compound	space group	system	method	remark	heat of formation [eV per atom]	measured
1T-Nb2CS2	P-3m1	-	LDA	-	-1.08	-
orthorhombic GeSiO4	C2221, no. 20	-	LDA	doubtful: it includes the strain energy of another functional's geometry	-2.47	-
cubic aluminium phosphide	-	-	PET-MAD-S 1.6 (machine-learned potential)	-	-0.74	formation enthalpy = -166.5 kJ/mol (single crystal, 298 K)
monoclinic In5GaPSb5	Cm, no. 8	-	WC	-	-0.07	-
cubic MgZr3	Pm-3m, no. 221	-	PET-OMat-S (machine-learned potential)	-	0.02	-
cubic MnV3Fe4Co4Si4	P-43m, no. 215	-	PET-OMat-S (machine-learned potential)	-	-0.46	-
monoclinic MgZn2Cd3O6	C2, no. 5	-	PBE	-	-1.33	-
BTaO4	I41/amd	-	PBEsol	-	-2.78	-
hexagonal GST124	-	-	MACE-MPA-0 (machine-learned potential)	-	-0.03	formation enthalpy = -79.14 kJ/mol (layered tetradymite-like, 298 K, silver-saturated, extrapolated from 455-505 K, EMF of galvanic cells)
monoclinic InGaAl2O6	Cm, no. 8	-	LDA	-	-2.67	-
CdI2-type platinum diselenide	-	nanosheet, 1 layer	optB88-vdW	doubtful: it includes the strain energy of another functional's geometry	-0.26	-
monoclinic HfZrSe2Te2	P2/m, no. 10	nanosheet, 1 layer	PET-OMAD-S (machine-learned potential)	doubtful: it includes the strain energy of another functional's geometry	-1.06	-
HfTiO4	P2/c	-	RPBE	doubtful: it includes the strain energy of another functional's geometry	-3.06	HfTiO4 (orthorhombic alpha-PbO2 type, disordered, Pbcn): formation enthalpy = -2034 kJ/mol (powder, 298 K, oxide-melt solution calorimetry with tabulated oxide enthalpies)
monoclinic hafnium germanate	P21/c, no. 14	-	PBEsol	-	-2.64	-
C49 titanium disilicide	Cmcm, no. 63	-	r2SCAN	doubtful: it includes the strain energy of another functional's geometry	-0.54	TiSi2 (Fddd): formation enthalpy = -160 kJ/mol (mass spectrometry)
VCl3	R-3	-	PBE+D3(BJ)	-	-1.33	formation enthalpy = -580.7 kJ/mol (298 K)
nickeline (NiAs)	P63/mmc	-	PBE	-	-0.26	formation enthalpy = -72 kJ/mol (hexagonal, 298 K)
tetragonal CaPbB4C4	I422, no. 97	-	MACE-MPA-0 (machine-learned potential)	-	0.00	-
trigonal Fe3Co10Ni	P3m1, no. 156	-	MACE-MPA-0 (machine-learned potential)	-	0.04	-
rhombohedral GaLuO3	R3c, no. 161	-	PBEsol	doubtful	-2.85	-
Cs2SiF6	Fm-3m	-	PET-MAD-S 1.6 (machine-learned potential)	-	-3.45	formation enthalpy = -2801 kJ/mol (298 K)
monoclinic Cd3ZnSe4	Pc, no. 7	-	PET-OMat-S (machine-learned potential)	-	-0.64	-
monoclinic Li2N2S3O3	C2, no. 5	-	MACE-MPA-0 (machine-learned potential)	-	-0.47	-
β-iron monoboride	Pnma, no. 62	-	PBEsol	-	-0.43	formation enthalpy = -71.2 kJ/mol (orthorhombic)
VW2Si6	Immm	-	MACE-MPA-0 (machine-learned potential)	-	-0.39	-
monoclinic Si4SnGe3	P21/m, no. 11	-	SCAN	doubtful: it includes the strain energy of another functional's geometry	0.09	-
rhombohedral NiFe	R-3m, no. 166	-	PBEsol	-	0.01	-
orthorhombic HfTiZr3N5	Imm2, no. 44	-	PET-OMat-S (machine-learned potential)	-	-1.79	-
orthorhombic Hf4TlSn2	Cmmm, no. 65	-	PET-OMat-S (machine-learned potential)	-	0.01	-
monoclinic Sc6AlInN8	P2, no. 3	-	PBEsol	-	-1.65	-
CeZrO2S2	R3m	-	MACE-MPA-0+D3(BJ) (machine-learned potential)	-	-2.63	-
GeC	P-6m2	-	rev-vdW-DF2	-	0.83	-